Calculated properties

Q: What does r2SCAN give for CuAuAl (No. 12)?
A: The PDOS(EF) of copper 3d orbitals per eV per atom of Cu is 0.097, the PDOS(EF) of gold 5d orbitals per eV per atom of Au is 0.072 and the PDOS(EF) of aluminum 3p orbitals per eV per atom of Al is 0.33.

Q: What does r2SCAN give for ScRhP (No. 189)?
A: The real relative permittivity (n² − k²) at 633 nm is 7.2 and the ε2 at 633 nm is 16.

Task: estimate the r²SCAN+rVV10 result for Cs₂PdI₂Cl₄ (No. 139).
Answer: average Bader volume of Cs 37.3 Å3, average Bader volume of Pd 15.4 Å3, average Bader volume of I 40.2 Å3 and average Bader volume of Cl 29.4 Å3

Q: What does r²SCAN+rVV10 give for K₂RuCl₆ (No. 12)?
A: The net magnetic moment μ is 0.00 μB/atom.

Q: What does r²SCAN+U shifted to the HSE06 gap give for Pb₂MnReO₆ (No. 107)?
A: The long-wavelength refractive index is 2.50, the ε_inf is 6.26, the refractive index n (λ = 589 nm) is 2.51, the Δn(λ → ∞) is 0.055, the birefringence (λ = 589 nm) is 0.167 and the lowest photon energy with direct absorption coefficient α_dir ≥ 1 μm⁻¹ is 1.97 eV.

Task: estimate the r2SCAN result for La8C8Cl5 (P21/c).
Answer: 5d orbital population per La atom (occupied states) 1.8, occupied La 5d band center relative to the Fermi level -3.33 eV, 4f orbital population per La atom (occupied states) 0.2, occupied La 4f band center relative to the Fermi level -2.67 eV, 2p orbital population per C atom (occupied states) 3.0 and occupied C 2p band center relative to the Fermi level -4.19 eV

Q: What does r²SCAN+rVV10 give for La₄InTe₃ (No. 139)?
A: The elastic stiffness C11 is 142 GPa, the elastic stiffness C12 is 14.0 GPa, the elastic stiffness C13 is 12.5 GPa, the elastic stiffness C33 is 138 GPa, the elastic stiffness C44 is 15.4 GPa and the elastic stiffness C66 is 16.2 GPa.

Q: What does r2SCAN give for Pb₄Hf₂Nb₂O₁₃ (No. 1)?
A: The 6s orbital population per Pb atom (occupied states) is 1.8, the DOS-weighted average of E − E_VBM over occupied Pb 6s states is -5.31 eV, the 6p orbital population per Pb atom (occupied states) is 1.0, the DOS-weighted average of E − E_VBM over occupied Pb 6p states is -2.61 eV, the 5d orbital population per Hf atom (occupied states) is 1.7 and the DOS-weighted average of E − E_VBM over occupied Hf 5d states is -2.94 eV.

Task: estimate the r2SCAN result for Zr₄IrC₂ (No. 63).
Answer: PDOS(EF) of zirconium 4d orbitals per eV per atom of Zr 0.42, PDOS(EF) of iridium 5d orbitals per eV per atom of Ir 0.22 and PDOS(EF) of carbon 2p orbitals per eV per atom of C 0.081

Q: What does r2SCAN give for Ba2Ag2CoO2Se2 (I4/mmm)?
A: The calculated smallest direct band-gap energy Eg,dir is 1.20 eV.
Experiment gives Ba2Ag2CoO2Se2 (I4/mmm) a band gap of 1.49 eV (optical).

Task: estimate the r²SCAN+rVV10 result for Sc₄SbTe₃ (No. 139).
Answer: real relative permittivity (n² − k²) at 633 nm 4.0 and ε2 at 633 nm 5.7

Task: estimate the r2SCAN result for tin-119 Mössbauer spectra of Ba₂Pd₆SnSb (No. 12).
Answer: Sn Mössbauer shift δ (w.r.t. CaSnO₃ or SnO₂) 1.67 mm/s, tin quadrupole splitting Δ 1.68 mm/s, EFG tensor eigenvalue Vzz for Sn -19.3 ×10²¹ V/m² and Sn quadrupolar asymmetry parameter ηQ 0.53

Task: estimate the r²SCAN+rVV10 result for K₃TlTh₂S₆ (No. 12).
Answer: hole effective mass at 5° from the c axis 0.81 m_e, b-axis hole effective mass 1.4 m_e and effective hole mass along a direction tilted 5° from the normal to the b–c plane 11 m_e

Q: What does r2SCAN give for Y2AgGa9 (P4/mmm)?
A: The PDOS(EF) of yttrium 4d orbitals per eV per atom of Y is 0.34, the PDOS(EF) of silver 4d orbitals per eV per atom of Ag is 0.051, the PDOS(EF) of gallium 4s orbitals per eV per atom of Ga is 0.074 and the PDOS(EF) of gallium 4p orbitals per eV per atom of Ga is 0.18.

Q: What does r2SCAN give for Sc₂HfNb₃N₆ (No. 12)?
A: The 3d orbital population per Sc atom (occupied states) is 1.6, the occupied Sc 3d band center relative to the Fermi level is -4.64 eV, the 5d orbital population per Hf atom (occupied states) is 2.2, the occupied Hf 5d band center relative to the Fermi level is -5.26 eV, the 4d orbital population per Nb atom (occupied states) is 3.5 and the occupied Nb 4d band center relative to the Fermi level is -4.05 eV.

Q: What does r2SCAN give for Pr2Pt3Si5 (Ibam)?
A: The plasma frequency is 3.05 eV, the root-mean-square Fermi velocity is 5.39 ×10⁵ m/s, the ρ0 × λ is 30.7 ×10⁻¹⁶ Ω m², the minimum plasma frequency is 2.33 eV, the maximum plasma energy ħω_p is 3.46 eV and the ρ0λ along the best axis is 24.8 ×10⁻¹⁶ Ω m².